Crystal	Space group	Case	Method	Remark	Result	measured
rhombohedral strontium indium phosphide (SrIn<sub>2</sub>P<sub>2</sub>)	R-3m	p-type conduction	r2SCAN + SOC	The undoped crystal's own electrons and holes change the coefficient by 10 μV/K or more up to 10¹⁸ per cm³ at 900 K, and the second set's often at heavier doping and lower temperature too. Those values hang on the gap, and on giving electrons and holes the same relaxation time. r2SCAN usually makes a gap too narrow. HSE06 gives these bands a gap of 0.95 eV	600 K Seebeck coefficient when doped to 1e+18 carriers per cubic centimeter 426 μV/K; 600 K Seebeck coefficient when doped to 1e+19 carriers per cubic centimeter 236 μV/K; 600 K Seebeck coefficient when doped to 1e+20 carriers per cubic centimeter 88 μV/K	-
triclinic Ga<sub>2</sub>O(PO<sub>4</sub>)	P-1	-	DFT (r2SCAN)	without LO-TO splitting	highest phonon wavenumber at q = 0 (without LO–TO splitting) 1127 1/cm	-
CaFe2O4-type magnesium aluminium oxide	-	p-type conduction	HSE06 + SOC	-	300 K Seebeck coefficient when doped to 1e+18 carriers per cubic centimeter 746 μV/K; 300 K Seebeck coefficient when doped to 1e+19 carriers per cubic centimeter 548 μV/K; 300 K Seebeck coefficient when doped to 1e+20 carriers per cubic centimeter 352 μV/K; 300 K Seebeck coefficient when doped to 1e+21 carriers per cubic centimeter 168 μV/K	-
monoclinic MgAlO(PO<sub>4</sub>)	P2<sub>1</sub>/c	free carriers (electrons)	HSE06 + SOC	-	600 K Seebeck coefficient when doped to 1e+18 carriers per cubic centimeter -490 μV/K; 600 K Seebeck coefficient when doped to 1e+19 carriers per cubic centimeter -294 μV/K; 600 K Seebeck coefficient when doped to 1e+20 carriers per cubic centimeter -122 μV/K	-
monoclinic yttrium scandium indium telluride (Y<sub>2</sub>ScIn<sub>3</sub>Te<sub>6</sub>)	C2/m	free carriers (electrons)	r2SCAN + SOC	The undoped crystal's own electrons and holes change the coefficient by 10 μV/K or more up to 10²⁰ per cm³ at 300 K, up to 10²¹ at 600 K and up to 10²¹ at 900 K, and the second set's often at heavier doping and lower temperature too. Those values hang on the overlap, and on giving electrons and holes the same relaxation time. r2SCAN can close a real gap. HSE06 gives these bands no gap	peak τ-scaled power factor σS²/τ at room temperature 16 ×10¹⁰ W/(m K² s); peak τ-scaled power factor σS²/τ at 600 K 24 ×10¹⁰ W/(m K² s); peak τ-scaled power factor σS²/τ at 900 K 30 ×10¹⁰ W/(m K² s)	-
tetragonal ordered CdSn<sub>0.5</sub>Si<sub>0.5</sub>As<sub>2</sub>	I-42m	at T = 300 K	r2SCAN+rVV10	-	cubic anharmonicity of the forces at classical thermal amplitudes as a percentage of the harmonic term 19; Γ<sub>4ph</sub> as a percentage of Γ<sub>total</sub> for heat-carrying phonons 16; off-diagonal contribution to lattice thermal conductivity in percent 1	-
monoclinic AuAsSe	Cm	at T = 300 K	r2SCAN+rVV10	metallic, and in good metals electrons carry most of the heat; the lattice part leaves out scattering by electrons, so may be too high	phonon thermal conductivity along the a axis 1.9 W/m·K; lattice thermal conductivity along [010] 21 W/m·K; lattice part of the thermal conductivity along c 8.4 W/m·K	-
tetragonal AgCuZnSnSe<sub>4</sub>	I-4	p-type conduction	HSE06 + SOC	-	600 K Seebeck coefficient when doped to 1e+18 carriers per cubic centimeter 611 μV/K; 600 K Seebeck coefficient when doped to 1e+19 carriers per cubic centimeter 415 μV/K; 600 K Seebeck coefficient when doped to 1e+20 carriers per cubic centimeter 233 μV/K; 600 K Seebeck coefficient when doped to 1e+21 carriers per cubic centimeter 104 μV/K	-
B11 TiAu	P4/nmm	-	DFT (r2SCAN)	-	mean phonon frequency ⟨ω⟩ for Ti atoms 229 1/cm; mean phonon frequency ⟨ω⟩ for Au atoms 95 1/cm	-
tetragonal sodium gadolinium molybdenum oxide (Na<sub>5</sub>GdMo<sub>4</sub>O<sub>16</sub>)	I4<sub>1</sub>/a	-	DFT (r2SCAN)	-	O c-axis RMS displacement at 298 K 0.113 Å; u<sub>rms</sub> of O perpendicular to c at 298 K 0.114 Å	-
D019 Ni<sub>3</sub>In	-	-	DFT (r2SCAN)	-	averaged Ni self-IFC 124 N/m; averaged In self-IFC 169 N/m	-
orthorhombic barium zinc chloride (BaZnCl<sub>4</sub>)	Pnna	-	r2SCAN+rVV10	-	√⟨u²⟩ per Cartesian component for Ba at 0 K 0.044 Å; √⟨u²⟩ per Cartesian component for Zn at 0 K 0.054 Å; √⟨u²⟩ per Cartesian component for Cl at 0 K 0.066 Å	-
rhombohedral vanadium iron aluminum silicide (VFe<sub>4</sub>AlSi<sub>2</sub>)	R-3m	-	DFT (r2SCAN)	-	averaged V self-IFC 262 N/m; averaged Fe self-IFC 275 N/m; averaged Al self-IFC 222 N/m; averaged Si self-IFC 210 N/m	-
monoclinic Hg<sub>2</sub>WO<sub>4</sub> (mercury(I) tungstate)	C2/c	-	r2SCAN+rVV10	-	heat of formation -1.51 eV per atom	Hg2WO4 (phase not stated): formation enthalpy = -958 kJ/mol, or -1.42 eV/atom (298 K)
orthorhombic Ba<sub>5</sub>As<sub>2</sub>O<sub>2</sub>	Ima2	free carriers (electrons)	r2SCAN + SOC	-	600 K Seebeck coefficient when doped to 1e+18 carriers per cubic centimeter -482 μV/K; 600 K Seebeck coefficient when doped to 1e+19 carriers per cubic centimeter -291 μV/K; 600 K Seebeck coefficient when doped to 1e+20 carriers per cubic centimeter -146 μV/K; 600 K Seebeck coefficient when doped to 1e+21 carriers per cubic centimeter -62 μV/K	-
cubic Ba<sub>2</sub>SrSeO<sub>6</sub>	Fm-3m	at T = 300 K	DFT (r2SCAN)	-	κ<sub>lat</sub> 3.4 W/m·K; lattice thermal conductivity without isotope scattering 3.5 W/m·K; κ<sub>ph</sub> with boundary scattering for 100 nm grains 2.9 W/m·K; lattice thermal diffusivity α<sub>L</sub> 1.5 mm²/s; C<sub>V</sub> per unit volume 2.25 MJ/(m³ K); anharmonic phonon line width in % of frequency (heat-capacity-weighted average) 2.2	-
trigonal zirconium gallium nitride (Zr<sub>10</sub>Ga<sub>6</sub>N)	P-31m	-	DFT (r2SCAN)	-	highest phonon energy ħω_max 52 meV	-
tetragonal AgCuHgSnTe<sub>4</sub>	I-4	-	r2SCAN + SOC	The undoped crystal's own electrons and holes change the coefficient by 10 μV/K or more up to 10²⁰ per cm³ at 300 K, up to 10²⁰ at 600 K and up to 10²⁰ at 900 K, and the second set's often at heavier doping and lower temperature too. Those values, of which some even have their sign reversed, hang on the overlap, and on giving electrons and holes the same relaxation time. r2SCAN can close a real gap. HSE06 gives these bands a gap of 0.11 eV	undoped Seebeck coefficient at room temperature -12 μV/K; undoped Seebeck coefficient at 600 K -27 μV/K; undoped Seebeck coefficient at 900 K -32 μV/K	-
NiAs-type titanium monoarsenide	-	-	DFT (r2SCAN)	-	pressure derivative of the highest mode frequency 4.0 cm-1/GPa; mode gamma of the highest-energy phonon 1.80; smallest Gruneisen parameter of phonon modes at 50 cm-1 and above 1.35; B<sub>0</sub> 123 GPa	-
Al4Sb3As	P-43m	electrons	r2SCAN + SOC	-	300 K Seebeck coefficient when doped to 1e+18 carriers per cubic centimeter -286 μV/K; 300 K Seebeck coefficient when doped to 1e+19 carriers per cubic centimeter -121 μV/K; 300 K Seebeck coefficient when doped to 1e+20 carriers per cubic centimeter -70 μV/K	-
triclinic Sr<sub>2</sub>CoTeO<sub>6</sub>	P-1	-	r2SCAN+U	without LO-TO splitting	highest phonon wavenumber at q = 0 (without LO–TO splitting) 730 1/cm	Sr2CoTeO6 (P21/c): highest zone-centre phonon = 753 cm⁻¹ (powder, 295 K, unpolarised Raman scattering)
triclinic yttrium tantalum oxide (Y<sub>3</sub>TaO<sub>7</sub>)	P-1	-	DFT (r2SCAN)	-	highest lattice vibrational frequency 903 1/cm; centroid of the phonon DOS 336 1/cm; Debye characteristic temperature from the first moment of the phonon spectrum 645 K; widest gap in the phonon density of states 0 1/cm; ZPE 62.5 meV atom⁻¹; isochoric specific heat capacity (298 K) 0.386 kJ/(kg K)	-
TeSe2	R-3m	holes	r2SCAN + SOC	The undoped crystal's own electrons and holes change the coefficient by 10 μV/K or more up to 10¹⁹ per cm³ at 300 K, up to 10²⁰ at 600 K and up to 10²⁰ at 900 K, and the second set's often at heavier doping and lower temperature too. Those values, of which some even have their sign reversed, hang on the gap, and on giving electrons and holes the same relaxation time. r2SCAN usually makes a gap too narrow. HSE06 gives these bands a gap of 0.21 eV	900 K Seebeck coefficient when doped to 1e+18 carriers per cubic centimeter -14 μV/K; 900 K Seebeck coefficient when doped to 1e+19 carriers per cubic centimeter 25 μV/K; 900 K Seebeck coefficient when doped to 1e+20 carriers per cubic centimeter 253 μV/K; 900 K Seebeck coefficient when doped to 1e+21 carriers per cubic centimeter 175 μV/K	-
MgAgAs-type ErAuSn	-	-	DFT (r2SCAN)	-	averaged Er self-IFC 133 N/m; averaged Au self-IFC 118 N/m; averaged Sn self-IFC 119 N/m	-